Calculated properties

Si3H, neutral Si vacancy (site 2 of 3) in a sheet, 32-atom cell by PBE+D3 (remark: doubtful) → net spin moment of the cell 0.143 μB, largest spin moment on one atom 0.009 μB
Zn2GeO4 (110) (space group I-42d, #122), film 5.0 angstroms in thickness by HSE06@PBE → calculated band gap 4.1 eV; vs expt.: bulk Zn2GeO4 (willemite, R-3): band gap = 4.6 eV
AlGa2F9 (space group P-3m1) by SevenNet-0 (machine-learned potential) (remark: doubtful: the cell and its end members may not have kept one structure) → energy of mixing from AlF3 and GaF3 in the Pm-3m structure 4.058 meV/atom
MnZnS2 (space group P3m1), Sn substituting for Mn, 1 in 9 by LDA (remark: not the ground state) → net spin moment of the cell 40 μB, largest spin moment on one atom 4.447 μB
Zn2TiO4 (space group P4_122, #91) by PBE → lattice constant a 6.080 Å, lattice constant c 8.491 Å; vs expt.: a = 6.007, c = 8.415 Å (powder XRD)
NiFe (space group P-6m2, #187) by optB88-vdW → net magnetic moment 1.5 μB/atom; vs expt.: Fe0.5Ni0.5 (alloy, Fm-3m): saturation moment per atom = 1.56 μB (single crystal, 300 K, disordered, volume magnetization)
ordered Mg0.5Zn0.5O (11-20) (space group P3m1, #156), film 8.2 angstroms in thickness by PBEsol → calculated smallest direct gap 2.144 eV; vs expt.: Mg0.5Zn0.5O (alloy, P63mc): band gap = 4.5 eV (film)
B1 ZrN (110), film 4.8 angstroms in thickness by SevenNet-0 (machine-learned potential) → surface energy 2.3 J/m2
GeSiCSn (space group R3m, #160) by PBEsol → lattice constant a 3.725 Å, lattice constant c 18.36 Å
ZrNiSi2 (space group Pmn21), (100) surface, 7.7 Å film by PBEsol → surface energy 1.6 J/m2
CsCl-type LiPb by r2SCAN+D3(BJ) → density of states within about 0.2 eV of the Fermi level 0.320 states/eV per atom, mean Fermi velocity 15.01 10⁵ m/s
ZrTiN2 (space group R-3m) by PBE → lattice constant a 3.140 Å, lattice constant c 15.30 Å, density 6.372 g/cm³, mean distance to the nearest neighbour 2.194 Å, shortest distance between two atoms 2.170 Å
4H hexagonal Ag (0001), film 4.7 angstroms in thickness by PET-OMAD-S (machine-learned potential) → surface energy 1.0 J/m2; vs expt.: Ag (Fm-3m): mean surface energy = 1.1 J/m² (at the melting point)
ordered Ga0.2Al0.8P (100) (space group I-4, #82), film 13.0 angstroms in thickness by HSE06@PBE → calculated smallest direct gap 1.692 eV
ZnO, N at the O position, 4.17% N doping by PBEsol → lattice constant a 3.228 Å, lattice constant c 5.218 Å, mean distance from the doped site to its 4 nearest neighbours 1.925 Å, change in volume per atom -0.070 %
PtNiGe (space group Pmmn, #59), Cu at the Ni position, 12.5% Cu doping by PBEsol → lattice constant a 2.799 Å, lattice constant b 3.708 Å, lattice constant c 7.951 Å, mean distance from the doped site to its 13 nearest neighbours 2.657 Å, change in volume per atom 0.636 %